compound; space group; case; experiment; theory; remark; magnetic moment per atom [μ_B/atom]
CoPt3; No. 221; biaxial ε∥ = +3%, (001) plane; unstrained Co0.25Pt0.75 (Pm-3m): saturation moment per atom = 0.61 μB; DFT (LDA); -; 0.73
VSTe; R-3m; -; -; rVV10; doubtful; 0.38
Pt2CoIn; No. 123; constrained to the Pt2AuIn lattice; -; MS1; -; 0.49
Sr2RuCdO6; No. 12; -; -; PBEsol+SOC; -; 0.20
Rb2CrF5; No. 123; biaxial ε∥ = +4.5%, (001) plane; -; HSE03; -; 0.00
rhombohedral BiFeO3; -; under uniaxial strain of -1.5% in the [0001] direction; BiFeO3 (perovskite): saturation moment per atom = 0.01 μB (in a saturating field, 5 K, weak ferromagnetism of canted antiferromagnet, epitaxial film, SQUID magnetometry); PBEsol+SOC; -; 0.00
ScSbCo2O6; No. 146; -; -; DFT (r2SCAN); not the ground state; 0.60
NbReSe2Te2; No. 156; -; -; DFT (r2SCAN); -; 0.11